According to PBEsol, AgLaSb2 (P4/nmm) has a bulk modulus of 71 GPa. In the lab, it shows a bulk modulus of 67.5 GPa (tetragonal ZrCuSiAs-type, powder, 300 K, synchrotron XRD under pressure).

At the PET-OMAD-S (machine-learned potential) level, L12 ZnPt3 shows a bulk modulus of 214 GPa.

At the r2SCAN level, TiBaF6 (R-3m) shows a bulk modulus of 59 GPa.

According to PBEsol, HfSiC2 (P3m1) ([1-100] axis strained uniaxially by -0.8%) has a bulk modulus of 173 GPa.

According to PBEsol, rock-salt KF has a bulk modulus of 34 GPa. Experiment gives KF (Fm-3m) a bulk modulus of 29.3 GPa (carobbiite, isothermal, static compression).

According to PBEsol, VTiC2 (P4/mmm) has a bulk modulus of 295 GPa.

According to PET-OMAD-S (machine-learned potential), HfV2NbN4 (P-6m2) has a bulk modulus of 292 GPa.

At the LDA level, cubic SrF2 (Fm-3m) shows a bulk modulus of 85 GPa. Experiment gives it a bulk modulus of 70 GPa (cubic, 293 K, polycrystal average from single-crystal data).

At the PBEsol+D3(BJ) level, rock-salt SrO shows a bulk modulus of 102 GPa. Experiment gives SrO (Fm-3m) a bulk modulus of 89.28 GPa (298 K, isothermal).

At the PBEsol level, PdSiGe (I-4m2) shows a bulk modulus of 113 GPa.

According to PET-OMAD-S (machine-learned potential), Li2RhIn (F-43m) has a bulk modulus of 79 GPa.

According to PBEsol, Mo2Ta (I4/mmm) has a bulk modulus of 259 GPa.

At the PET-OMAD-S (machine-learned potential) level, cubic Laves phase Ir2Sr shows a bulk modulus of 157 GPa. Experimentally, Ir2Sr (Fd-3m) has a bulk modulus of 148.7 GPa (cubic Laves phase C15 (MgCu2 type)).

At the PET-OMAD-S (machine-learned potential) level, RuGa (R-3m) shows a bulk modulus of 206 GPa.

At the PBEsol level, ZnHg2Te3 (P3m1) shows a bulk modulus of 44 GPa.

At the PBEsol level, ZnBeS2 (P3m1) ([0001] axis strained uniaxially by -1%) shows a bulk modulus of 88 GPa.

At the PBEsol level, LuIn3 (Pm-3m) shows a bulk modulus of 63 GPa.

According to PET-OMAD-S (machine-learned potential), BaMg2Sb2 (P-3m1) (on the lattice of BaMg2Bi2) has a bulk modulus of 29 GPa.

At the PBEsol level, ZrTi2TaN4 (P4mm) shows a bulk modulus of 296 GPa.

According to PBEsol, Al2GaN3 (P-3m1) has a bulk modulus of 253 GPa.

At the PBEsol level, V2HfB6 (R-3m) shows a bulk modulus of 279 GPa.

At the PBEsol level, half-Heusler MgNiSb (F-43m) shows a bulk modulus of 93 GPa.

According to PBEsol, GaAlP2 (P3m1) (+2% biaxial strain in the (0001) plane) has a bulk modulus of 75 GPa.

According to PBEsol, sulvanite Cu3NbTe4 (P-43m) has a bulk modulus of 36 GPa.

According to PET-OMat-S (machine-learned potential), Al2W3HfC2 (P3m1) has a bulk modulus of 188 GPa.

According to PBEsol, CsI (Fm-3m) has a bulk modulus of 10 GPa. When CsI (Pm-3m) is measured, the bulk modulus is 12.6 GPa (295 K, average of room-temperature measurements in Landolt-Börnstein).

At the PBEsol level, Hf2Ni2SnGe (P-4m2) shows a bulk modulus of 148 GPa.

According to PBE, rock-salt SrS has a bulk modulus of 49 GPa. As measured, it has a bulk modulus of 58 GPa.

According to PET-OMAD-S (machine-learned potential), rock-salt CaS (Fm-3m) (under 3 GPa pressure) has a bulk modulus of 70 GPa. When CaS (Fm-3m) at ambient pressure is measured, the bulk modulus is 64 GPa.

At the PET-OMAD-S (machine-learned potential) level, calcite-type ScBO3 shows a bulk modulus of 167 GPa. Experiment gives it a bulk modulus of 166 GPa (synchrotron powder XRD in a diamond anvil cell at room temperature).

At the PBEsol level, AlBAs2 (P-4m2) shows a bulk modulus of 96 GPa.

At the PET-OMAD-S (machine-learned potential) level, NbP (I41md) (under 6 GPa pressure) shows a bulk modulus of 203 GPa. In experiments on NbP (I41md) at ambient pressure, the bulk modulus is 207 GPa (synchrotron XRD in a diamond anvil cell).